According to DFT-LDA, LiIrIn2 (Fm-3m) has a C44 of 79.00 GPa, a Poisson's ratio (Hill) of 0.345, a polycrystalline longitudinal sound velocity of 4.140 km s⁻¹, a polycrystalline transverse sound velocity of 2.013 km s⁻¹ and a ΘD (elastic) of 265.3 K. According to rSCAN, AlB2-type WB2 (P6/mmm) has an electronic density of states near the Fermi level (within about 0.4 eV) of 0.437 states/eV per atom. At the DFT-LDA level, SnPbSSe (R3m) shows a C44 of 55.33 GPa, a Poisson's ratio (Hill) of 0.255, a polycrystalline longitudinal sound velocity of 3.889 km s⁻¹, a polycrystalline transverse sound velocity of 2.232 km s⁻¹ and a ΘD (elastic) of 252.3 K. At the r2SCAN+rVV10 level, SnGe4SeTe4 (Cm) (under biaxial strain of -3% in the (100) plane, other dimensions fixed) shows an average in-plane stress (tensile positive) of -3.164 GPa. According to PET-MAD-S 1.6 (machine-learned potential), Li3Ag2F5 (Immm) (ε_biax = +0.8% in the (001) plane) has an atomic volume of 10.7 A^3/atom. According to DFT-LDA, VAlO3 (R3c) (ferromagnetic configuration) has a magnetization M of 0.40 μB/atom. At the DFT-LDA level, Hg3Zn5S8 (Pm) (+3% uniaxial strain along [010]) shows an electron effective mass m* of 0.10 m0. According to PET-OMat-S (machine-learned potential), titania (Pnma) (ε_biax = +3% in the (001) plane) has an elastic strain energy of 5.501 meV/atom and an average in-plane stress (tensile positive) of 2.087 GPa. According to DFT (r2SCAN), ordered Sn0.4Si0.6 (Cm) (ε_biax = +2% in the (001) plane) has an atomic volume of 26.1 A^3/atom. At the Tersoff (force field) level, ordered Ge0.25Si0.75 (Cm) (ε_biax = -1% in the (001) plane) shows an elastic strain energy of 2.737 meV/atom and an average in-plane stress (tensile positive) of -2.142 GPa. At the DFT-LDA level, TiTaGe2Si2 (F222) (+0.8% biaxial strain in the (001) plane) shows an atomic volume of 14.7 A^3/atom. At the DFT (PBE) level, Ni4AuCuSn2 (R-3m) (ε_biax = +3% in the (0001) plane) shows an electronic density of states near the Fermi level (within about 0.2 eV) of 0.610 states/eV per atom, an elastic strain energy of 20.06 meV/atom and an average in-plane stress (tensile positive) of 7.232 GPa. At the r2SCAN+D3(BJ) level, sodium bismuth sulfide (Fdd2) shows a calculated lowest direct band-gap energy E_dir of 1.606 eV. In experiments on NaBiS2 (alloy, Fm-3m), the band gap is 1.4 eV (nanostructure, optical absorption). According to HSEsol, cubic perovskite PZO has a calculated energy gap of 3.37 eV. According to DFT (PBE), Al3AsSb2 (P3m1) has a calculated energy gap of 0.31 eV. At the HSE06@PBE level, In2GaAlO6 (P-6m2) (under biaxial strain of -2.25% in the (0001) plane, other dimensions fixed) shows a calculated lowest direct band-gap energy E_dir of 4.218 eV.